Calculated properties

[revTPSS] trigonal ScAl2N3 [P3m1, #156], -1% biaxial strain in the (0001) plane: volume = 11.7 Å3/atom
[PET-OMAD-S (machine-learned potential)] TiAl2 [Cmmm]: volume = 15.6 Å3/atom [experiment: volume = 16.09 Å³/atom (diffraction)]
[DFT-PBE] monoclinic Al6N5P [Cm, #8]: volume = 12.0 Å3/atom
[DFT-PBE] wurtzite GaSb [P63mc, #186], at 0.5 GPa: volume = 29.7 Å3/atom
[PET-MAD-S 1.6 (machine-learned potential)] monoclinic In2S2Se [Cc, #9], -4.5% biaxial strain in the (001) plane: volume = 22.2 Å3/atom
[RPBE] rhombohedral In2CN [R-3m, #166]: volume = 13.9 Å3/atom
[SevenNet-l3i5+D3(BJ) (machine-learned potential)] HfTi3O8 [Cm], +2.4% biaxial strain in the (010) plane: volume = 13.0 Å3/atom
[LDA+U] cubic Sc3Tl [Pm-3m, #221]: volume = 21.3 Å3/atom
[DFT (r2SCAN)] monoclinic InCu7O4 [C2/m, #12]: volume = 14.1 Å3/atom
[DFT (r2SCAN)] Ta2W2CN [P2/m], -0.75% uniaxial strain along [100]: volume = 13.0 Å3/atom
[PET-MAD-S 1.6 (machine-learned potential)] MgBeZn2S4 [R3m], +1.2% uniaxial strain along [1-100]: volume = 19.1 Å3/atom
[MACE-MPA-0 (machine-learned potential)] cubic CoV2 [Fm-3m, #225]: volume = 14.2 Å3/atom
[PET-OMat-S (machine-learned potential)] CsCl-type InRh [Pm-3m]: volume = 17.0 Å3/atom [experiment: volume = 16.32 Å³/atom (diffraction)]
[DFT-PBE] orthorhombic IrWO5 [Amm2, #38]: volume = 13.4 Å3/atom
[GFN1-xTB (tight binding)] tetragonal AlGa2P3 [I-4m2, #119], +1% biaxial strain in the (001) plane: volume = 22.3 Å3/atom
[DFT-PBEsol] monoclinic MgCu3O4 [Pm, #6]: volume = 11.1 Å3/atom
[PET-MAD-S 1.6+D3(BJ) (machine-learned potential)] GeS2 [P42/nmc], -4.5% biaxial strain in the (001) plane: volume = 21.2 Å3/atom [experiment: unstrained GeS2 (I-42d): volume = 22.88 Å³/atom (diffraction)]
[MACE-MPA-0 (machine-learned potential)] monoclinic La4Y2O9 [C2/m, #12], at 5 GPa: volume = 15.0 Å3/atom
[BLYP] trigonal SnSi3 [P3m1, #156]: volume = 25.3 Å3/atom
[AM05] orthorhombic Mg3PAs [Cmme, #67]: volume = 23.1 Å3/atom
[PET-OMAD-S (machine-learned potential)] tetragonal WGeO4 [I-4m2, #119]: volume = 13.8 Å3/atom
[DFT-PBE] cubic Ba2ZrSnO6 [Fm-3m, #225], +1% biaxial strain in the (001) plane: volume = 15.1 Å3/atom
[SevenNet-l3i5 (machine-learned potential)] hexagonal Zn2SSe [P63mc, #186]: volume = 21.9 Å3/atom
[EAM (force field)] tetragonal Fe6CoNi [P4/mmm, #123]: volume = 11.6 Å3/atom